Ru<sub>4</sub>RhCoAl<sub>6</sub> in P4mm, +0.75% biaxial strain parallel to (001) | GGA-PBEsol | cell parameter a 4.216 Å | cell parameter along the c axis 8.821 Å | density 7.710 g cm⁻³ | average nearest-neighbor distance 2.562 Å | shortest bond length from Rh to its first coordination sphere 2.581 Å | distance from rhodium to the furthest atom in its first coordination sphere 2.587 Å
Mn<sub>3</sub>Ni<sub>2</sub>Si in Fd-3m | GGA-PBE | maximum spin magnetic moment on a single atom 3.440 μ_B
Sc<sub>2</sub>InGaO<sub>6</sub> in P-3m1 | MS2 | m<sub>e</sub>* 0.30 m0
Ta<sub>2</sub>NbSi<sub>6</sub> in C222, +1.6% biaxial strain parallel to (001) | PET-OMAD-S (machine-learned potential) | atomic volume 14.7 Å³ per atom
AuInAsI in P3m1 | rSCAN | DOS near E<sub>F</sub> (about ±0.2 eV) 0.511 states/eV per atom | average Fermi velocity 4.975 10⁵ m/s
W<sub>3</sub>NbS<sub>4</sub>Se<sub>4</sub> in P-6m2 | GFN1-xTB (tight binding) | DOS near E<sub>F</sub> (about ±0.4 eV) 0.323 states/eV per atom
AgCuPt in P3m1 | LDA (VWN) | DOS near E<sub>F</sub> (about ±0.2 eV) 0.355 states/eV per atom | average Fermi velocity 8.627 10⁵ m/s
TaW<sub>3</sub>CN<sub>3</sub> in Cm | GGA-PBEsol | cell parameter a 13.19 Å | b lattice parameter 3.039 Å | cell parameter along the c axis 5.287 Å | density 13.40 g cm⁻³ | average nearest-neighbor distance 1.975 Å | β (conventional cell) 113.1 deg
PtCuIn in F-43m | GGA-PBEsol (remark: without LO-TO splitting) | highest Γ-point phonon frequency 218 cm-1
ZrTaC2 in Pmm2, -2.25% biaxial strain in the (001) plane | GGA-PBEsol | distance from carbon to the furthest atom in its first coordination sphere 2.335 Å | strain component in the direction normal to (001) 1.378 %
FeB-type hafnium monosilicide | GGA-PBEsol | DOS near E<sub>F</sub> (about ±0.2 eV) 0.216 states/eV per atom
Ba<sub>3</sub>TaTi<sub>2</sub>O<sub>9</sub> in P4/mmm, +2% biaxial strain parallel to (001) | GGA-PBEsol | atomic volume 13.3 Å³ per atom
Ti3NbSi8 in Cm | PET-OMat-S (machine-learned potential) | lowest zone-center optical phonon frequency (negative if imaginary) 156.3 cm-1
α-cristobalite silica | GGA-PBEsol | calculated minimum direct band gap 5.551 eV [experiment: SiO2 (P42/mnm): optical gap = 8.75 eV (single crystal, 290 K, optical absorption threshold)]
kieserite-type MgH<sub>2</sub>SeO<sub>5</sub> in C2/c, uniaxial strain ∥ [010]: -1.5% | GGA-PBE | distance from selenium to the furthest atom in its first coordination sphere 1.683 Å | ⟨ε<sub>⊥</sub>⟩ 0.457 %
LiBiGe2O6 in P4/mmm, at 9 GPa | GGA-PBE | atomic volume 10.4 Å³ per atom
MgAl in R-3m | MEAM (force field) | isotropic shear modulus μ (Hill approximation) 23.63 GPa | VRH Young's modulus 61.24 GPa | elastic tensor component C<sub>11</sub> 76.92 GPa | elastic tensor component C<sub>12</sub> 32.32 GPa | elastic tensor component C<sub>13</sub> 35.97 GPa | elastic tensor component C<sub>33</sub> 89.40 GPa
TaWSe<sub>4</sub> in C2/m, +3% biaxial strain parallel to (100) | TPSS (remark: doubtful) | DOS near E<sub>F</sub> (about ±0.4 eV) 0.445 states/eV per atom
Ge2SSe, sheet | GGA-PBE | ionization energy 4.32 eV
Al<sub>2</sub>SeS in P-6m2 | PBE+D3(BJ) (remark: without LO-TO splitting) | highest Γ-point phonon frequency 483 cm-1
L12 LuAl<sub>3</sub>, +1% biaxial strain parallel to (001) | GGA-PBEsol | lowest zone-center optical phonon frequency (negative if imaginary) 176.7 cm-1
SrPbSn<sub>2</sub>O<sub>6</sub> in P4/mmm | SevenNet-0 (machine-learned potential) | atomic volume 14.0 Å³ per atom
AlB<sub>2</sub>N<sub>3</sub> in Cmc2<sub>1</sub>, +1.2% shear, axes [010] and [001] | PET-OMat-S (machine-learned potential) | E(ε) − E(0) 0.811 meV per atom | tangential stress 2.921 GPa
silver indium selenide in I4<sub>1</sub>/amd | PET-MAD-S 1.6 (machine-learned potential) | structural energy difference relative to the I-42d form 84.42 meV per atom